Compound & Symmetry & Case & experimental value & Functional & Remark & Result \\
\hline
AgHg2GaTe4 & I-42m & Tl substituting for Hg, 1 in 8 & - & BEEF-vdW & doubtful: it includes the strain energy of another functional's geometry & substitution energy 0.14 eV \\
Pd5Si & Cmcm & Sb_Si, 1/6 substitution & - & HSE06 hybrid DFT & - & substitution energy 1.07 eV \\
Sr2PbSnO6 & P21/c & - & - & PBE0 & - & calculated widest gap near the Fermi level 2.981 eV; calculated gap between filled and empty levels 2.981 eV \\
K3RbCdP2 & R3m & - & - & SCAN+rVV10 & - & calculated band gap 1.08 eV \\
GaAl4AsSb4 & Imm2 & - & - & PET-OMat-S (machine-learned potential) & - & shear modulus (Hill average) 29.70 GPa; Young's modulus (Hill average) 74.28 GPa; Poisson's ratio (Hill average) 0.251; Vickers hardness (empirical estimate) 4.485 GPa; longitudinal speed of sound in a polycrystal 4.578 km/s; transverse speed of sound in a polycrystal 2.641 km/s \\
IrSn4 (100) & P4/nbm & 6.3-Å-thick slab & bulk IrSn4 (I41/acd): band gap = 0 eV (a metal, no gap) & TASK & - & calculated band gap 0.00 eV \\
SrMgAgAl2 & Imm2 & neutral Al vacancy (5-fold site), 25-atom cell & - & r²SCAN+D3(BJ) & - & density of states within about 0.4 eV of the Fermi level 0.483 states/eV per atom \\
Ca5Ag2Al & Fmmm & - & - & r2SCAN meta-GGA & - & density of states within about 0.4 eV of the Fermi level 0.627 states/eV per atom \\
Ba2GeNAs (010) & P21/m & 8.4-Å-thick slab & - & DFT (PBEsol) & - & surface energy 0.47 J/m² \\
Sc6RhAs2 & P31m & Ti_Sc (12-fold site), 1/18 substitution & - & DFT (PBEsol) & - & density of states within about 0.4 eV of the Fermi level 1.131 states/eV per atom \\
Au3SnSb2 (100) & I4/mmm & 4.0-Å-thick slab & - & HISS & - & work function 4.69 eV \\
LiCaGaF6 & P312 & neutral O interstitial, 27-atom cell, from the pure elements & - & SevenNet-0 (machine-learned potential) & - & formation energy 2.62 eV \\
Ti2TaRu4Al & R3m & Ti_Al^0, simulation box of 32 atoms & - & r2SCAN meta-GGA & - & largest shift of a host atom 0.039 Å \\
ordered Ga0.375Al0.625As & Pmm2 & V_Ga^0 (site 2 of 2), vs. pure elements, 64 atoms/cell & - & vdW-DF2 & doubtful: it includes the strain energy of another functional's geometry & formation energy 2.53 eV \\
Rh5GaS8 & F222 & N_S (next to 1 Ga and 3 Rh), 1/16 substitution & - & r²SCAN+rVV10 & - & substitution energy 2.53 eV \\
LaScGa6 & P4/mmm & Zn_Ga (next to 8 Ga, 2 La and 2 Sc), 1/24 substitution & - & PET-OMat-S (machine-learned potential) & - & substitution energy 0.26 eV \\
RhCo3Ni2 & P3m1 & (11-20) surface, 6.3 Å film & - & r2SCAN meta-GGA & - & calculated band gap 0.00 eV \\
Pt2Ni3Pd3Ge4Si4 & I4mm & - & - & DFT (PBEsol) & - & volume 13.9 Å³ per atom \\
TaNb3Al12 & P2/m & neutral Nb-on-Al antisite (site 6 of 6), 32-atom cell & - & HISS & - & density of states within about 0.4 eV of the Fermi level 0.138 states/eV per atom \\
MgPd2Cu & P4/mmm & Pd_Mg^0, simulation box of 32 atoms & - & r2SCAN meta-GGA & - & mean outward shift of the defect site's first shell of neighbours 0.004 Å; largest shift of a host atom 0.042 Å \\
Ga8Te4SeS3 & Pm & neutral Ga vacancy (site 7 of 8), 32-atom cell, from the pure elements & - & PET-OMat-S+D3(BJ) (machine-learned potential) & - & formation energy 1.81 eV \\
Sr4Cu3Ga & Pmm2 & Pt_Cu (site 2 of 3), 1/12 substitution & - & r2SCAN meta-GGA & - & density of states within about 0.4 eV of the Fermi level 0.636 states/eV per atom \\
Sr2NiZn3Ga4 & C222 & Pb substituting for Ga (site 1 of 3), 1 in 12 & - & r2SCAN meta-GGA & - & density of states within about 0.4 eV of the Fermi level 0.446 states/eV per atom \\
Sr5Ga5Bi & P-6m2 & - & - & HSE06 hybrid DFT & - & density of states within about 0.4 eV of the Fermi level 0.205 states/eV per atom \\
Lu2SiO5 & P21/c & Ge substituting for Si, 1 in 4 & - & optB86b-vdW & doubtful: it includes the strain energy of another functional's geometry & substitution energy 3.88 eV \\
BaY2Ag3 & P4/mmm & (110) surface, 10.5 Å film & - & r²SCAN+rVV10 & - & density of states within about 0.2 eV of the Fermi level 0.821 states/eV per atom \\
HfAuN & R-3m & Cu_Au, 1/8 substitution & - & HSE06 hybrid DFT & - & calculated gap between filled and empty levels 0.124 eV \\
ZrS & P4/nmm & Sc substituting for Zr, 1 in 16 & - & r2SCAN meta-GGA & - & substitution energy -0.77 eV \\
BaPt2Zn2 (100) & I4/mmm & 8.6-Å-thick slab & - & HSE06 hybrid DFT & - & work function 3.29 eV \\
Lu2ZrO5 & - & film, in (001) orientation,, ~11 Å thick, indexed on the ordered crystal's axes & - & HSE12s+SOC & - & calculated smallest direct gap 4.851 eV \\
Ga2Al3AsSb4 & Cm & - & - & DFT-LDA & - & hole mass (harmonic mean over directions) 0.089 m_e \\
Ag4CuIn (110) & P4/mmm & 4.2-Å-thick slab & - & HISS & doubtful & density of states within about 0.2 eV of the Fermi level 0.337 states/eV per atom \\